{"formula": "Tl2Pd3Se4", "sg": "Fmmm", "xc": "r2SCAN", "calculated band gap [eV]": 0.3}
{"formula": "EuSeO3", "sg": "P-1", "xc": "r2SCAN", "calculated band gap [eV]": 0.4}
{"formula": "ThScPt2In", "sg": "P4_2/mnm", "case": "NSP calculation", "xc": "r2SCAN", "calculated band gap [eV]": 0.0}
{"formula": "zinc-blende CdTe", "sg": "F-43m", "xc": "r²SCAN+D3", "calculated band gap [eV]": 1.2, "measured": "band gap 1.56 eV (0 K)"}
{"formula": "lead(II) metavanadate", "sg": "C2/m", "xc": "HSE06", "calculated band gap [eV]": 2.9, "measured": "PbV2O6 (Pnma): band gap 2.6 eV"}
{"formula": "Mg2Be2TiN4", "sg": "R-3m", "xc": "r2SCAN", "calculated band gap [eV]": 1.0}
{"formula": "CuNiBr3Cl", "sg": "Pc", "xc": "r²SCAN+U+rVV10", "calculated band gap [eV]": 0.3}
{"formula": "thallium indium sulfide", "sg": "P3_121", "xc": "r²SCANh", "calculated band gap [eV]": 2.5, "measured": "TlInS2 (C2/c): band gap 2.2 eV (indirect)"}
{"formula": "CaOsN2", "sg": "R-3m", "xc": "HSE06", "calculated band gap [eV]": 0.0}
{"formula": "Cs2AgScI6", "sg": "Fm-3m", "xc": "r²SCAN+rVV10", "calculated band gap [eV]": 2.5}
{"formula": "HfFe6Ge6", "sg": "P6/mmm", "xc": "r2SCAN", "calculated band gap [eV]": 0.0}
{"formula": "Cs2PbAuF6", "sg": "Fm-3m", "xc": "r2SCAN", "calculated band gap [eV]": 0.0}
{"formula": "Y3Sc2Ga3", "sg": "P63/mcm", "xc": "PBE", "calculated band gap [eV]": 0.0}
{"formula": "RhGe", "sg": "Pnma", "xc": "r2SCAN", "calculated band gap [eV]": 0.0, "measured": "band gap 0 eV (a metal, no gap)"}
{"formula": "MoFeP", "sg": "P-62m", "case": "NSP calculation", "xc": "r2SCAN", "calculated band gap [eV]": 0.0}
{"formula": "LaCu(CN2)S", "sg": "Cmcm", "xc": "HSEsol", "calculated band gap [eV]": 2.0}
{"formula": "α-NaFeO2-type potassium bismuth disulfide", "xc": "HSEsol", "calculated band gap [eV]": 2.0, "measured": "band gap 1.55 eV (powder, diffuse reflectance)"}
{"formula": "Rb3PdH3", "sg": "P4/mmm", "xc": "PBE", "calculated band gap [eV]": 1.5}
{"formula": "Na2RuTaO6", "sg": "Fm-3m", "xc": "r2SCAN", "calculated band gap [eV]": 0.0}
{"formula": "CsRbNi2I6", "sg": "P6_3/mmc", "xc": "r²SCAN+rVV10", "calculated band gap [eV]": 1.1}
{"formula": "NaCrTi2O6", "sg": "C2/m", "xc": "r²SCAN+rVV10", "calculated band gap [eV]": 2.0}
{"formula": "barium hexachloroplatinate(IV)", "sg": "P6_3/m", "xc": "HSE06", "calculated band gap [eV]": 3.0}
{"formula": "cupric chromate", "sg": "C2/c", "xc": "r²SCAN+U", "calculated band gap [eV]": 1.0}
{"formula": "MgAlSe2Br", "sg": "P3m1", "xc": "HSE06", "calculated band gap [eV]": 2.7}
{"formula": "ZnBe2MoN4", "sg": "I-42m", "xc": "r²SCANh", "calculated band gap [eV]": 3.1}
{"formula": "KCrOsO6", "sg": "Imma", "xc": "r²SCAN+rVV10", "calculated band gap [eV]": 0.0}
{"formula": "CuBe2AlSe4", "sg": "P222_1", "xc": "HSE06", "calculated band gap [eV]": 2.8}
{"formula": "BaGe2Se2S3", "sg": "C2", "xc": "r²SCANh", "calculated band gap [eV]": 3.1}
{"formula": "SrCaSn", "sg": "Pnma", "xc": "HSE06", "calculated band gap [eV]": 0.7}
{"formula": "Nb8C4Te7", "sg": "P3m1", "xc": "PBE", "calculated band gap [eV]": 0.0}
{"formula": "Th2C", "sg": "Pmmn", "xc": "r2SCAN", "calculated band gap [eV]": 0.0}
{"formula": "Rb2Pt3Te4", "sg": "R-3m", "xc": "HSE06", "calculated band gap [eV]": 1.6}